compound  space group  system  theory  remark  result  observed
Cs2CaH4  I4/mmm  -  r²SCAN+rVV10  -  calculated least direct gap 3.39 eV  -
Sm3WO6(BO3)  P63  -  r2SCAN  -  largest coupling of a longitudinal thickness vibration 1.7 %; largest longitudinal piezoelectric strain coefficient 4.2 pC/N; largest longitudinal piezoelectric stress coefficient 0.71 C/m²; largest transverse coefficient e31,f of a clamped film 0.51 C/m²; largest longitudinal piezoelectric voltage coefficient 31.1 mV m/N; largest harvesting figure e31,f²/ε 2.0 GPa  -
Cs2HfI6  Fm-3m  -  r²SCAN+rVV10  without LO-TO splitting  top optical phonon 154 cm⁻¹  -
YPtAs  No. 194  -  r2SCAN  -  volume 20 Å³ per atom  -
MoCrP2  No. 187  -  r2SCAN  -  volume 14 Å³ per atom  -
LiBa(CO3)F  No. 174  -  r2SCAN  -  density 4.07 g/cm³; energy above competing phases 44 meV/atom; cohesive energy 5.56 eV/atom  -
Ti2CSe  No. 194  -  PBEsol  -  phonon-limited resistivity at 300 K along the best direction 16.99 μΩ cm; ratio of the highest to the lowest resistivity by direction 1.20; phonon-limited resistivity at 77 K by Ziman's formula 1.01 μΩ cm; rise of the phonon-limited resistivity with temperature at 300 K 0.47 % per K; Drude lifetime of the electrons at 300 K 38.2 fs; plasma energy in PBEsol 2.67 eV  -
V5P3  No. 193  -  PBEsol, quasi-harmonic to first order  -  mean linear thermal expansion at 300 K by PBEsol 8.0 10⁻⁶/K; mean linear thermal expansion from 300 to 1000 K by PBEsol 9.1 10⁻⁶/K; mean Grüneisen parameter at 300 K by PBEsol 1.72; thermal pressure coefficient at 300 K by PBEsol 5.14 MPa/K  -
Cs2MoSe4  No. 62  -  r²SCAN+rVV10  -  density 4.49 g/cm³; energy above competing phases -38 meV/atom; cohesive energy 3.66 eV/atom  -
CeThN2Te  No. 107  -  HSE06  -  calculated band gap 1.6 eV  -
Rb3Nb3O6(BO3)2  P31m  -  HSE06  -  calculated least direct gap 4.10 eV  -
PbHgSeCl2  No. 63  -  HSE06  -  calculated band gap 2.4 eV  -
NiAuZn  P4mm  -  phonons alone in r²SCAN, at 300 K  -  mean free path of electrons at 300 K in r2SCAN 16.1 nm  -
AuSb8  No. 164  -  r2SCAN  -  density 7.32 g/cm³; cohesive energy 2.64 eV/atom; states at Fermi level 0.246 per eV per atom  -
ordered Ba2Hg0.5Zn0.5As2  No. 23  temperature: 300  Boltzmann equation in PET-MAD, on a structure that the potential relaxed and DFT didn't  -  share of the lattice thermal conductivity that is tunnelling between modes at 300 K by the Boltzmann equation in a learned potential 23 %; share of the heat-carrying phonons' scattering that is by four-phonon collisions at 300 K by the Boltzmann equation in a learned potential 7 %; free path beyond which half of the heat is carried at 300 K by the Boltzmann equation in a learned potential 14.2 nm  -
LiBeN  No. 194  -  r²SCAN+rVV10  -  volume 8 Å³ per atom  LiBeN (P21/c): volume = 8.58 Å³/atom (diffraction)
NbPO5  No. 7  no spin  r2SCAN  -  volume 14 Å³ per atom  NbPO5 (P4/n): volume = 11.97 Å³/atom (diffraction)
CsPd5AlTe2  No. 123  -  r²SCAN+rVV10  -  volume 22 Å³ per atom  -
Ba2LaSbO6  No. 148  temperature: 300  Boltzmann equation in PET-MAD, on a structure that the potential relaxed and DFT didn't  -  mean lattice thermal conductivity at 300 K by the Boltzmann equation in a learned potential 1.43 W/(m K); lattice thermal conductivity in its best direction at 300 K by the Boltzmann equation in a learned potential 1.48 W/(m K); lattice thermal conductivity in its worst direction at 300 K by the Boltzmann equation in a learned potential 1.41 W/(m K); ratio of the best direction's lattice thermal conductivity to the worst's at 300 K by the Boltzmann equation in a learned potential 1.05; mean lattice thermal conductivity with one isotope of each element at 300 K by the Boltzmann equation in a learned potential 1.43 W/(m K); mean width of the phonons, as a share of their frequency, at 300 K by the Boltzmann equation in a learned potential 4.3 %  -
HgB2S4  No. 2  -  r²SCAN+rVV10  -  volume 22 Å³ per atom  -
Zn14As2S17  No. 8  -  r²SCAN+rVV10  -  volume 21 Å³ per atom  -
BaSn  Pm-3m  -  r2SCAN  -  density 5.57 g/cm³; energy above competing phases 229 meV/atom; cohesive energy 3.27 eV/atom; states at Fermi level 0.62 per eV per atom  -
K2ScReO6  R-3m  -  r2SCAN  -  static permittivity 28  -
Ca(BH4)2  No. 84  -  r2SCAN  -  net moment 0.0 μB per atom  -
KIn2  No. 74  -  anisotropic Eliashberg theory in PBEsol  -  superconducting temperature by anisotropic Eliashberg theory 2.9 K  -
BSeS  No. 41  -  r2SCAN  without LO-TO splitting  top optical phonon 680 cm⁻¹  -
antiperovskite Ca3GeN  -  -  PBEsol  -  density 3.20 g/cm³; states at Fermi level 0.86 per eV per atom  -
Tc2ZnSi2  No. 139  -  isotropic Eliashberg theory in r²SCAN  -  superconducting temperature by isotropic Eliashberg theory in r2SCAN 0.9 K  -
BaPd  No. 194  -  r2SCAN  -  net moment 0.0 μB per atom  -
stannite Cu2CdSnS4  -  -  r2SCAN  -  energy of formation -0.5 eV per atom  -
AgP2  No. 14  -  r2SCAN  -  density 4.78 g/cm³; energy above competing phases 20 meV/atom; cohesive energy 3.24 eV/atom  density = 5.01 g/cm³
Cs2CrVBr6  I4/mmm  -  r²SCAN+U+rVV10  -  volume 30 Å³ per atom  -